SnPbGe2Si16 (space group Pm, No. 6), (001) in-plane biaxial strain of +3%
functional: PET-OMat-S (machine-learned potential)
V/N: 23.3 Å^3/atom

Cu2PtNi (space group R3m, No. 160)
functional: PBEsol
V/N: 12.3 Å^3/atom

rock-salt TiN (space group Fm-3m), at 10 GPa
functional: SevenNet-0 (machine-learned potential)
V/N: 9.3 Å^3/atom
experiment: TiN (Fm-3m) at ambient pressure: volume 9.51 Å³/atom (diffraction)

SnGeSeTe (space group Pmc21), +2% biaxial strain in the (100) plane
functional: rev-vdW-DF2
V/N: 28.6 Å^3/atom

beta-trisilicon tetranitride (space group P6_3/m, No. 176), initial structure: P63
functional: PET-OMAD-S (machine-learned potential)
V/N: 10.5 Å^3/atom
experiment: volume 10.39 Å³/atom (150 K, diffraction)

EuMoBC (space group Pnma, No. 62)
functional: PBE+U
V/N: 15.6 Å^3/atom

LiInSn2O6 (space group Pmm2, No. 25), (001) in-plane biaxial strain of -1.5%
functional: MACE-MPA-0+D3(BJ) (machine-learned potential)
V/N: 13.7 Å^3/atom

elemental cadmium (space group I4/mmm, No. 139)
functional: PET-MAD-S 1.6 (machine-learned potential)
V/N: 22.3 Å^3/atom
experiment: Cd (P63/mmc): volume 21.59 Å³/atom (diffraction)

Ga2AlAs3 (space group Imm2, No. 44), (001) in-plane biaxial strain of +1.6%
functional: GFN1-xTB (tight binding)
V/N: 23.6 Å^3/atom

PdPt (space group Fd-3m, No. 227)
functional: EAM (force field)
V/N: 14.7 Å^3/atom

ScTaPd2Sn2 (space group R3m)
functional: PET-OMat-S (machine-learned potential)
V/N: 21.0 Å^3/atom

zinc blende aluminium arsenide (space group F-43m, No. 216)
functional: PBE+D3+SOC
V/N: 23.4 Å^3/atom
experiment: volume 22.67 Å³/atom (diffraction)

Na2Zn2CSe (space group P4mm), -1.5% uniaxial strain along [110]
functional: PBEsol
V/N: 17.3 Å^3/atom

perovskite gadolinium scandium oxide
functional: PBEsol
V/N: 12.3 Å^3/atom
experiment: volume 12.47 Å³/atom (diffraction)

Ti2CuAl (space group Cmmm), +1.2% uniaxial strain along [100]
functional: PBE
V/N: 15.4 Å^3/atom

Sn2GeSi3N8 (space group Pm, No. 6), under uniaxial strain of -1.2% in the [001] direction
functional: r²SCAN
V/N: 12.3 Å^3/atom

Li2MnO2 (space group P-3m1, No. 164), under uniaxial strain of +1.5% in the [0001] direction
functional: rigid-ion Morse (force field)
V/N: 9.4 Å^3/atom
experiment: unstrained Li2MnO2 (P-3m1): volume 9.38 Å³/atom (diffraction)

Ag3Ni (space group Pm-3m, No. 221)
functional: EAM (force field)
V/N: 15.9 Å^3/atom

trilithium nitride (space group P6/mmm, No. 191), (10-10) in-plane biaxial strain of -1.5%
functional: PBEsol
V/N: 10.6 Å^3/atom
experiment: unstrained Li3N (P6/mmm): volume 11.36 Å³/atom (diffraction)

Li2TaNbO6 (space group R3, No. 146)
functional: vdW-DF-C09
V/N: 10.6 Å^3/atom

MgScYO4 (space group Aem2, No. 39), at 6 GPa
functional: SevenNet-0 (machine-learned potential)
V/N: 11.7 Å^3/atom

SnGeSi2O8 (space group P1, No. 1), (001) in-plane biaxial strain of -2.4%
functional: PBEsol
V/N: 14.8 Å^3/atom

molybdic oxide (space group Cmcm, No. 63), at 2 GPa
functional: optB88-vdW
V/N: 12.2 Å^3/atom
experiment: MoO3 (Pnma) at ambient pressure: volume 12.68 Å³/atom (293 K, diffraction)

SnSi7 (space group Pm)
functional: PET-OMat-S (machine-learned potential)
V/N: 22.1 Å^3/atom